DFT results

At the r²SCAN+rVV10 level, Pt2S3 (No. 166) shows a volume per atom of 18.0 A^3/atom.
According to r²SCAN, Sc4SeS4 (No. 12) has a volume per atom of 20.3 A^3/atom.
According to HSE06, SnSe (No. 186) has a volume per atom of 39.9 A^3/atom. Experimentally, SnSe (Fm-3m) has a volume of 27.27 Å³/atom (diffraction).
According to r²SCAN+rVV10, monazite-type CaSO4 (No. 14) has a volume per atom of 11.7 A^3/atom. Measurements on CaSO4 (Cmcm) find a volume of 12.63 Å³/atom (diffraction).
At the r²SCAN+rVV10 level, Mg2Ga2SeS4 (No. 164) shows a volume per atom of 20.6 A^3/atom.
At the r²SCAN level, La5Rh3 (No. 62) shows a volume per atom of 27.9 A^3/atom.
At the r²SCANh level, Mg11HgAs8 (C2) shows a volume per atom of 23.7 A^3/atom.
At the r²SCAN+rVV10 level, PbSiF6 (No. 13) shows a volume per atom of 12.0 A^3/atom.
According to r²SCAN+rVV10, Cs2Cd4ZnSnSe8 (C2/c) has a volume per atom of 31.1 A^3/atom.
At the r²SCAN level, ZnBe4O5 (No. 4) shows a volume per atom of 7.7 A^3/atom.
According to r²SCAN+U, 2H-CuScO2 (P63/mmc) has a volume per atom of 12.8 A^3/atom. As measured, it has a volume of 12.79 Å³/atom (300 K, diffraction).
According to r²SCAN+rVV10, Ge3OF4 (No. 198) has a volume per atom of 15.2 A^3/atom.
According to r²SCAN+U, LiMnF3 (No. 161) has a volume per atom of 11.0 A^3/atom.
At the r²SCAN+rVV10 level, PbGeTe2 (No. 160) shows a volume per atom of 30.6 A^3/atom.
At the PBEsol level, TiV2B6 (No. 65) shows a volume per atom of 7.9 A^3/atom.
At the r²SCAN level, Gd3BiMnTi3O14 (No. 166) shows a volume per atom of 11.9 A^3/atom.
At the r²SCAN level, Ba4Ca2LaAgHf8O24 (No. 6) shows a volume per atom of 13.9 A^3/atom.
According to HSEsol, BaLaHfIrS6 (P21) has a volume per atom of 21.4 A^3/atom.
At the r²SCAN+rVV10 level, (SF3)(BF4) (P31c) shows a volume per atom of 15.3 A^3/atom. Experimentally, (SF3)(BF4) (Pnma) has a volume of 13.77 Å³/atom (diffraction).
According to r²SCAN, Heusler LiAg2Sn (Fm-3m) has a volume per atom of 18.1 A^3/atom. In the lab, LiAg2Sn (Fm-3m) shows a volume of 17.90 Å³/atom (293 K, diffraction).
At the r²SCAN level, FeSbTe (No. 14) shows a volume per atom of 21.4 A^3/atom.
According to r²SCAN, YIrO5 (No. 15) has a volume per atom of 13.9 A^3/atom.
According to r²SCAN+U, Sr2CuTeO6 (I4/m) has a volume per atom of 12.6 A^3/atom. Experiment gives it a volume of 12.49 Å³/atom (diffraction).
According to HSE06, Th2TiO6 (No. 68) has a volume per atom of 13.4 A^3/atom.